[DFT-r2SCAN] tetragonal CoRhBaSb₂ (I4̄m2) (remark: without LO-TO splitting): highest-frequency Γ mode without LO–TO splitting = 211 1/cm
[PET-OMat-S (machine-learned potential)] LaCu4In (F-43m) (remark: without LO-TO splitting): highest-frequency Γ mode without LO–TO splitting = 214 1/cm
[HSEsol] cubic AlSrF₆ (Fm3̄m) (remark: without LO-TO splitting): highest-frequency Γ mode without LO–TO splitting = 601 1/cm
[PET-OMat-S (machine-learned potential)] triclinic Sn₂CdMgP₂As₂ (P1), +1.5% [100] uniaxial strain (remark: without LO-TO splitting): highest-frequency Γ mode without LO–TO splitting = 334 1/cm
[DFT-r2SCAN] rhombohedral Al₄Ga₃InP₈ (R3m) (remark: without LO-TO splitting): highest-frequency Γ mode without LO–TO splitting = 479 1/cm
[DFT-HSE06] trigonal Al₂Ti₆O (P3̄m1) (remark: without LO-TO splitting): highest-frequency Γ mode without LO–TO splitting = 470 1/cm
[r²SCAN+D3(BJ)] 2H-NbS2 (P63/mmc), +3% uniaxial strain along [11-20] (remark: without LO-TO splitting): highest-frequency Γ mode without LO–TO splitting = 399 1/cm; vs measured: unstrained NbS2 (3-layer polytype, R3m): highest zone-centre phonon 450 cm⁻¹ (Raman spectroscopy)
[PET-MAD-S 1.6 (machine-learned potential)] hexagonal NiSrO₃ (P6₃mc) (remark: without LO-TO splitting): highest-frequency Γ mode without LO–TO splitting = 677 1/cm
[DFT-PBEsol] cubic FeVSb, biaxial ε∥ = -1.6%, (001) plane (remark: without LO-TO splitting): highest-frequency Γ mode without LO–TO splitting = 295 1/cm
[PET-MAD-S 1.6 (machine-learned potential)] rhombohedral In₇As₂Sb₅ (R3m), -0.75% [112̄0] uniaxial strain (remark: without LO-TO splitting): highest-frequency Γ mode without LO–TO splitting = 212 1/cm
[DFT-PBEsol] monoclinic Bi₃Ga₃Cd₃SeS₂ (Cm) (remark: without LO-TO splitting): highest-frequency Γ mode without LO–TO splitting = 291 1/cm
[DFT-PBEsol] rhombohedral YAg₂RbCl₆ (R3̄), lattice fixed to that of KAg₂YCl₆ (remark: without LO-TO splitting): highest-frequency Γ mode without LO–TO splitting = 257 1/cm
[DFT-PBEsol] cubic InV₃ (Pm3̄n), pressurized to 6 GPa (remark: without LO-TO splitting): highest-frequency Γ mode without LO–TO splitting = 265 1/cm
[DFT-PBEsol] orthorhombic Al₂RuZr (Cmcm) (remark: without LO-TO splitting): highest-frequency Γ mode without LO–TO splitting = 371 1/cm
[DFT-r2SCAN] rhombohedral Mo₂VTiO₆ (R3) (remark: doubtful; without LO-TO splitting): highest-frequency Γ mode without LO–TO splitting = 606 1/cm
[DFT-PBEsol] KH (Pm-3m), on the lattice of RbH (remark: without LO-TO splitting): highest-frequency Γ mode without LO–TO splitting = 257 1/cm
[DFT-r2SCAN] Cd3HgS2Te2 (P3m1), -1% uniaxial strain along [0001] (remark: without LO-TO splitting): highest-frequency Γ mode without LO–TO splitting = 277 1/cm
[DFT-r2SCAN] hexagonal AuSrAs (P6̄m2), lattice fixed to that of SrAuP (remark: without LO-TO splitting): highest-frequency Γ mode without LO–TO splitting = 205 1/cm
[HSE06+D3(BJ)] rhombohedral Sc₂SiGeSe₆ (R3), biaxial ε∥ = -4.5%, (0001) plane (remark: without LO-TO splitting): highest-frequency Γ mode without LO–TO splitting = 485 1/cm
[SevenNet-l3i5+D3(BJ) (machine-learned potential)] tetragonal ordered InP₀.₂As₀.₈ (I4̄m2), under biaxial strain of +2.4% in the (001) plane, other dimensions fixed (remark: without LO-TO splitting): highest-frequency Γ mode without LO–TO splitting = 306 1/cm
[BEEF-vdW] trigonal Ga₂Ca₂S₅ (P3̄m1) (remark: without LO-TO splitting): highest-frequency Γ mode without LO–TO splitting = 447 1/cm
[DFT-PBEsol] tetragonal In₃Sc₂Y (P4/mmm) (remark: without LO-TO splitting): highest-frequency Γ mode without LO–TO splitting = 203 1/cm
[DFT (LDA)] Bi-I, biaxial ε∥ = +0.8%, (112̄0) plane (remark: without LO-TO splitting): highest-frequency Γ mode without LO–TO splitting = 99 1/cm; vs measured: unstrained Bi (rhombohedral, R-3m): highest zone-centre phonon 100 cm⁻¹ (inelastic neutron scattering)
[PET-OMAD-S (machine-learned potential)] tetragonal WSi (P4/nmm) (remark: without LO-TO splitting): highest-frequency Γ mode without LO–TO splitting = 374 1/cm
[DFT-PBEsol] tetragonal ordered Mg₀.₅Zn₀.₅Se (P4̄m2) (remark: without LO-TO splitting): highest-frequency Γ mode without LO–TO splitting = 303 1/cm
[r²SCAN+D3(BJ)-ATM] rhombohedral Hf₃Ge₃N₈ (R3̄m), biaxial ε∥ = +3%, (112̄0) plane (remark: without LO-TO splitting): highest-frequency Γ mode without LO–TO splitting = 834 1/cm
[DFT-PBEsol] rhombohedral ZnHg₂Mg₂S₅ (R3m), biaxial ε∥ = -1.5%, (112̄0) plane (remark: without LO-TO splitting): highest-frequency Γ mode without LO–TO splitting = 391 1/cm
[DFT-r2SCAN] rhombohedral Sc₂SiTe (R3̄m) (remark: without LO-TO splitting): highest-frequency Γ mode without LO–TO splitting = 314 1/cm
[DFT-HSE06] Zr8AlGa (P4/m) (remark: without LO-TO splitting): highest-frequency Γ mode without LO–TO splitting = 238 1/cm
[SevenNet-0 (machine-learned potential)] Y2BiSbTe6 (Pm) (remark: without LO-TO splitting): highest-frequency Γ mode without LO–TO splitting = 140 1/cm
[DFT-PBEsol] monoclinic PdCo₄Pt (P2/m) (remark: without LO-TO splitting): highest-frequency Γ mode without LO–TO splitting = 302 1/cm
[DFT-r2SCAN] tetragonal PdMg₂ (I4/mmm) (remark: without LO-TO splitting): highest-frequency Γ mode without LO–TO splitting = 311 1/cm